First-principles data

RbKH2S2O6 in P1, -3% uniaxial strain along [001]; PET-OMAD-S (machine-learned potential); average volume per atom 14.2 Å³ per atom
C8H6N2O2Se4 in P-1, triclinic; r²SCAN+D4; average volume per atom 13.2 Å³ per atom
TiNi5Cu2 in I4/mmm, tetragonal, -1.6% biaxial strain in the (001) plane; DFT (PBEsol); average volume per atom 10.9 Å³ per atom
ZnCu2Ag in P4/mmm; OFR2; average volume per atom 13.2 Å³ per atom
IrBiS in P213, cubic, -1.2% uniaxial strain along [001]; DFT (PBEsol); average volume per atom 19.1 Å³ per atom
HgSnSe in R3m, rhombohedral; DFT (PBEsol); average volume per atom 33.7 Å³ per atom
HfVNi4 in Pmmn, orthorhombic; DFT (PBEsol); average volume per atom 12.4 Å³ per atom
Zn3V2O8 in R-3m, +1% biaxial strain in the (0001) plane; r2SCAN meta-GGA; average volume per atom 11.2 Å³ per atom
PbCd4S3Se2 in C2/m, monoclinic; PET-OMat-S (machine-learned potential); average volume per atom 23.3 Å³ per atom
BaAg2SnSi in I4mm, tetragonal; r²SCAN-L; average volume per atom 24.5 Å³ per atom
MnNi2 in C2/m, monoclinic; PET-OMat-S (machine-learned potential); average volume per atom 11.6 Å³ per atom
DyInSe2 in R-3m, rhombohedral; SevenNet-0 (machine-learned potential); average volume per atom 28.9 Å³ per atom
Mg4Co8Al3Si in Pm-3m, cubic; DFT (PBEsol); average volume per atom 11.8 Å³ per atom
Nb2Mo2AgCu3 in P4mm, +0.8% biaxial strain in the (001) plane; DFT (PBEsol); average volume per atom 15.0 Å³ per atom
Rb2In2As2O in C2/m; DFT (PBEsol); average volume per atom 27.1 Å³ per atom
Sn2Si11C in Imm2, orthorhombic; PET-OMat-S (machine-learned potential); average volume per atom 20.5 Å³ per atom
Te2Se in R3m, rhombohedral, at 0.5 GPa; PET-MAD-S 1.6+D3(BJ) (machine-learned potential); average volume per atom 30.1 Å³ per atom
Sr4CuAuAs2 in P4/mmm, tetragonal, P4/mmm order with 33% unlike pairs; DFT (PBEsol); average volume per atom 26.4 Å³ per atom
Ga4Se3S in P63mc, at 4.5 GPa; HSE06+D3; average volume per atom 21.6 Å³ per atom
W3VS6Se2 in P3m1, trigonal; rVV10; average volume per atom 19.2 Å³ per atom
In3VO7 in R3m, rhombohedral, +1% biaxial strain in the (0001) plane; DFT (PBEsol); average volume per atom 14.9 Å³ per atom
Na5PO4Te in P4/nmm, tetragonal; BEEF-vdW; average volume per atom 19.5 Å³ per atom
ordered Sn0.5Ge0.5S0.5Se1.5 in P21/m, monoclinic, +4.5% biaxial strain in the (100) plane; rev-vdW-DF2 (remark: doubtful: it relaxed to a cell whose proportions differ from the given one's by over 8%); average volume per atom 24.1 Å³ per atom
scheelite-type CaMoO4 in I41/a, at 4 GPa; DFT (PBEsol); average volume per atom 12.2 Å³ per atom; vs measured: CaMoO4 (I41/a) at ambient pressure: volume 12.98 Å³/atom (diffraction)